{"formula": "YHfSi", "sg": "I4/mmm, #139", "xc": "DFT (r2SCAN)", "formation enthalpy [eV atom⁻¹]": -0.65}
{"formula": "Ca2YN2", "sg": "P-3m1, #164", "xc": "DFT (r2SCAN)", "formation enthalpy [eV atom⁻¹]": -1.18}
{"formula": "NaCuV2O6", "sg": "C2/c, #15", "xc": "DFT (r2SCAN)", "formation enthalpy [eV atom⁻¹]": -2.21}
{"formula": "Li3Mn4O8", "sg": "P2, #3", "xc": "r²SCAN+U", "formation enthalpy [eV atom⁻¹]": -2.05}
{"formula": "K2NaPuF8", "sg": "I4/mmm, #139", "xc": "DFT (r2SCAN)", "formation enthalpy [eV atom⁻¹]": -3.30}
{"formula": "LiAuF4", "sg": "P2_1/c, #14", "xc": "DFT (r2SCAN)", "formation enthalpy [eV atom⁻¹]": -1.86}
{"formula": "SbSF", "sg": "Cmc2_1, #36", "xc": "r²SCAN+D4", "formation enthalpy [eV atom⁻¹]": -1.23}
{"formula": "CaPt5Sb", "sg": "R-3m, #166", "xc": "DFT (r2SCAN)", "formation enthalpy [eV atom⁻¹]": -0.56}
{"formula": "LaPtAu", "sg": "Imma, #74", "xc": "r²SCAN+rVV10", "formation enthalpy [eV atom⁻¹]": -0.83}
{"formula": "U16O31", "sg": "I-43m, #217", "xc": "r²SCAN+U", "formation enthalpy [eV atom⁻¹]": -3.63}
{"formula": "AcB2Cl", "sg": "Immm, #71", "xc": "r²SCAN+rVV10", "formation enthalpy [eV atom⁻¹]": -1.26}
{"formula": "ZnAs2", "sg": "I4122", "xc": "r²SCAN+rVV10", "formation enthalpy [eV atom⁻¹]": -0.13, "experiment": "ZnAs2 (P21/c): formation enthalpy -73.61 kJ/mol (emf of a molten-salt cell)"}
{"formula": "HfZrPd", "sg": "Fmmm", "xc": "DFT (PBE)", "formation enthalpy [eV atom⁻¹]": -0.47}
{"formula": "CaTiF6", "sg": "Imma, #74", "xc": "DFT (r2SCAN)", "formation enthalpy [eV atom⁻¹]": -3.82}
{"formula": "CsHg2", "sg": "Imma, #74", "xc": "r²SCAN+rVV10", "formation enthalpy [eV atom⁻¹]": -0.28}
{"formula": "Fr2TlBr5", "sg": "P4/mmm", "xc": "DFT (r2SCAN)", "formation enthalpy [eV atom⁻¹]": -1.34}
{"formula": "Dy4Ir7Sn6", "sg": "R-3m", "xc": "DFT (r2SCAN)", "formation enthalpy [eV atom⁻¹]": -0.67}
{"formula": "BaAlO2I", "sg": "C2221", "xc": "r²SCAN+rVV10", "formation enthalpy [eV atom⁻¹]": -2.87}
{"formula": "Rb2CuRhBr6", "sg": "Fm-3m, #225", "xc": "r²SCAN+rVV10", "formation enthalpy [eV atom⁻¹]": -1.08}
{"formula": "U3IrHg5", "sg": "P-62m", "xc": "DFT (PBE)", "formation enthalpy [eV atom⁻¹]": -0.01}
{"formula": "BaAu2SiS4", "sg": "I-42m, #121", "xc": "hybrid DFT (HSE06)", "formation enthalpy [eV atom⁻¹]": -0.86}
{"formula": "Pt2CrO6", "sg": "P21/c", "xc": "r²SCAN+U", "formation enthalpy [eV atom⁻¹]": -1.17}
{"formula": "LiMnSi2O6", "sg": "C2/c, #15", "xc": "r²SCAN+U", "formation enthalpy [eV atom⁻¹]": -2.75}
{"formula": "elpasolite-type Rb2NaAlF6", "xc": "DFT (r2SCAN)", "formation enthalpy [eV atom⁻¹]": -3.46}